Computed values

| Formula | Symmetry | Theory | Remark | Result | measured |
|---|---|---|---|---|---|
| AlCrF6 | Fm-3m, No. 225 | GGA-PBE | - | shear modulus 62 GPa; Young's modulus 158 GPa | - |
| Li2HfV2O5 | C2/c | r²SCAN | - | volume 9.6 Å³ per atom | - |
| SrSe11O23 | Pm, No. 6 | HSE | - | theoretical band gap 4.43 eV | - |
| Li3AuO3 | P42/mnm | r²SCAN | - | magnetic moment 0.00 μB per atom | - |
| vanadium trichloride | R-3, No. 148 | GGA-PBE | - | largest atomic moment 1.75 μB; magnetisation 0.21 T; size of the spin polarisation at Fermi level 100 %; lead of parallel spins over the best other order 0.0 meV per magnetic atom | - |
| ferrous orthotitanate | I4_1/a, No. 88 | r²SCAN+U | - | largest atomic moment 3.45 μB; magnetisation 1.20 T; lead of parallel spins over the best other order 2 meV per magnetic atom | Fe2TiO4 (phase not stated): ordered moment = 4.2 μB (for Fe, 4.2 K); Fe2TiO4 (ulvöspinel, Fd-3m): saturation moment per atom = 0.029 μB (in a saturating field, approximate; weak net moment of a nominal antiferromagnet) |
| TiFe6Ga6 | P6/mmm | r²SCAN | - | volume 13.7 Å³ per atom | - |
| YAlF6 | Imma | GGA-PBE | - | volume 19.6 Å³ per atom | - |
| K2MgGe4 | F-43m, No. 216 | r²SCAN | - | magnetic moment 0.00 μB per atom | - |
| MoP6 | Cmmm, No. 65 | r²SCAN | - | formation energy -0.12 eV per atom | - |
| NaNbS2 | P-6m2, No. 187 | r²SCAN+rVV10 | - | magnetic moment 0.00 μB per atom | - |
| Cs2NaGaF6 | Fm-3m, No. 225 | HSE | - | magnetic moment 0.00 μB per atom | - |
| NbS2Cl2 | C2/m, No. 12 | r²SCAN+D4 | - | formation energy -1.28 eV per atom | - |
| ThCuAsO | P4/nmm, No. 129 | r²SCAN | - | bulk modulus 134 GPa | - |
| cesium trichlorogermanate | P2_12_12_1, No. 19 | r²SCAN+rVV10 | - | magnetic moment 0.00 μB per atom | - |
| FeBe3 | I4/mmm, No. 139 | r²SCAN | - | volume 8.5 Å³ per atom | - |
| Au2BeZn2 | P-6m2, No. 187 | GGA-PBE | - | magnetic moment 0.00 μB per atom | - |
| zircon-type ErCrO4 | - | GGA-PBE | 4f moments left out | magnetic moment 0.17 μB per atom | - |
| SrOsO4 | Pc, No. 7 | r²SCAN | - | density 7.10 g/cm³; energy above competing phases 52 meV/atom; cohesive energy 5.40 eV/atom | - |
| Ca5MgB2N6 | Cmmm | r²SCAN | - | magnetic moment 0.00 μB per atom | - |
| SrMn2O4 | Ama2, No. 40 | r²SCAN+U | - | formation energy -2.37 eV per atom | - |
| full-Heusler YPd2Sn | - | the RPA on formation and cohesion (on PBEsol's orbitals) | from white Sn | formation energy by the RPA -0.96 eV per atom | - |
| As2TeSe2 | C2, No. 5 | r²SCAN+D4 | - | density 4.78 g/cm³; energy above competing phases 47 meV/atom | - |
| BaPd3As2 | P6/mmm, No. 191 | r²SCAN | - | formation energy -0.64 eV per atom | - |
| (CH4O)2(Br2) | P2_1/c, No. 14 | r²SCAN+D4 | - | volume 13.1 Å³ per atom | - |
| SnClF3 | P4/nmm, No. 129 | r²SCAN+rVV10 | - | theoretical band gap 2.98 eV | - |
| cesium tribromocuprate(II) | I4/mmm, No. 139 | HSEsol | - | magnetic moment 0.00 μB per atom | - |
| FeCrF6 | R-3, No. 148 | r²SCAN | - | largest atomic moment 4.01 μB; magnetisation 0.24 T; lead of parallel spins over the best other order -61 meV per magnetic atom | - |
| Na5LiSi2O7 | P1 | HSE | - | theoretical least direct gap 5.04 eV | - |
| Mn8FeGe | P4/nmm | r²SCAN | - | volume 13.8 Å³ per atom | - |
| Li2MnCl4 | I4/mmm | r²SCAN+U+rVV10 | - | volume 19.2 Å³ per atom | - |
| MnCrF5 | C2/c | r²SCAN+U | - | volume 12.9 Å³ per atom | volume = 13.26 Å³/atom (diffraction) |